{"compound": "Ti₃Ru", "space_group": "Immm, no. 71", "system": "-2% biaxial strain in the (001) plane", "method": "r²SCAN", "cell volume per atom [Å³/atom]": 15}
{"compound": "Ga₂Te₅", "space_group": "Cmc2₁, no. 36", "method": "rVV10", "remark": "without LO-TO splitting", "highest Γ-point phonon frequency [cm⁻¹]": 226}
{"compound": "Ge3Si2C3", "space_group": "Fmm2", "method": "BEEF-vdW", "formation energy per atom [eV/atom]": 0.3}
{"compound": "TiPt2S2Se4", "space_group": "P3m1", "system": "-1% biaxial strain in the (0001) plane", "method": "rVV10", "softest optical mode frequency at q = 0 (negative if unstable) [cm⁻¹]": 26.04}
{"compound": "Na3SeO4H", "space_group": "P-43m", "method": "SG4", "Hill-averaged Poisson ratio": 0.313, "polycrystalline longitudinal sound velocity [km/s]": 4.573, "transverse sound velocity vt of the polycrystalline aggregate [km/s]": 2.385, "Debye temperature from elastic constants [K]": 325.3}
{"compound": "LiC₂HO₂", "space_group": "P-1, no. 2", "system": "+1.5% uniaxial strain along [100]", "method": "r²SCAN", "remark": "without LO-TO splitting", "highest Γ-point phonon frequency [cm⁻¹]": 3179}
{"compound": "ordered Ta₀.₅Nb₀.₅P", "space_group": "Pmm2, no. 25", "method": "optPBE-vdW", "formation energy per atom [eV/atom]": -0.9}
{"compound": "wurtzite GaP", "space_group": "P6₃mc, no. 186", "system": "+3% biaxial strain in the (11-20) plane, other dimensions held", "observed": "GaP (P63mc): band gap = 2.19 eV (nanostructure, film, 10 K, photoluminescence excitation)", "method": "HSE", "calculated energy gap [eV]": 2.0}
{"compound": "ordered Si₀.₅Ge₀.₃₇₅Sn₀.₁₂₅", "space_group": "Cm, no. 8", "system": "-2% biaxial strain in the (001) plane", "method": "r²SCAN", "remark": "without LO-TO splitting", "highest Γ-point phonon frequency [cm⁻¹]": 508}
{"compound": "YBaCuFeO₅", "space_group": "P4mm, no. 99", "system": "+1% uniaxial strain along [001]", "method": "PET-OMat-S (machine-learned potential)", "remark": "not the ground state", "softest optical mode frequency at q = 0 (negative if unstable) [cm⁻¹]": 83.82}
{"compound": "ScAlGa", "space_group": "I4/mmm", "method": "rVV10", "remark": "doubtful: it includes the strain energy of another functional's geometry", "formation energy per atom [eV/atom]": -0.5}
{"compound": "In2Ga4NP4As", "space_group": "P1", "system": "+1% biaxial strain in the (100) plane", "method": "HSE", "maximum first-shell bond length around arsenic [Å]": 2.646, "lattice strain perpendicular to the (100) planes [%]": -0.753}
{"compound": "NbRhAu", "space_group": "I4mm", "method": "AM05", "remark": "doubtful: it includes the strain energy of another functional's geometry", "formation energy per atom [eV/atom]": -0.3}
{"compound": "MgTiRhGa", "space_group": "F-43m, no. 216", "method": "HSE", "calculated direct band gap [eV]": 1.839}
{"compound": "WMnRuAl", "space_group": "F-43m, no. 216", "method": "GGA-PBEsol", "softest optical mode frequency at q = 0 (negative if unstable) [cm⁻¹]": 164.4}
{"compound": "CuAl₂Se₃I", "space_group": "Cm, no. 8", "method": "SevenNet-0 (machine-learned potential)", "softest optical mode frequency at q = 0 (negative if unstable) [cm⁻¹]": 40.05}
{"compound": "GaSnSb", "space_group": "P-3m1, no. 164", "system": "+3% uniaxial strain along [1-100]", "method": "OFR2", "cell volume per atom [Å³/atom]": 31}
{"compound": "HfZr₂S₄Se₂", "space_group": "P-3m1, no. 164", "method": "optB88-vdW", "CBM effective mass [m₀]": 0.55}
{"compound": "NbTiCN", "space_group": "R3m", "system": "at 7.5 GPa", "method": "r²SCAN", "calculated energy gap [eV]": 0.0}
{"compound": "Li2SiO3", "space_group": "Cc", "observed": "Li2SiO3 (Cmc21): static permittivity = 6.7 (1 kHz to 10 MHz)", "method": "r²SCAN", "static k value": 6}
{"compound": "CdGa₄Bi₄Te", "space_group": "R3m, no. 160", "method": "GGA-PBEsol", "remark": "without LO-TO splitting", "highest Γ-point phonon frequency [cm⁻¹]": 191}
{"compound": "La₂AsTe", "space_group": "P4/mmm, no. 123", "method": "r²SCAN", "DOS within ~0.2 eV of EF [states/eV per atom]": 0.397, "mean Fermi velocity ⟨vF⟩ [10⁵ m/s]": 6.644, "intraband plasma frequency ωp (isotropic average) [eV]": 3.975, "free-carrier plasma energy in the ab plane [eV]": 4.004, "ωp ∥ c [eV]": 3.915, "ρ0λ averaged over transport directions [10⁻¹⁶ Ω m²]": 21.85}
{"compound": "Mg₂EuAs₂", "space_group": "P-3m1, no. 164", "system": "-0.5% biaxial strain in the (0001) plane", "method": "CHGNet 0.3.0 (machine-learned potential)", "cell volume per atom [Å³/atom]": 25}
{"compound": "Pb₃S₂BrCl", "space_group": "Cm, no. 8", "method": "GGA-PBEsol", "remark": "doubtful", "mean electronic dielectric constant ε∞": 7.483, "static refractive index n(0) averaged over directions": 2.736}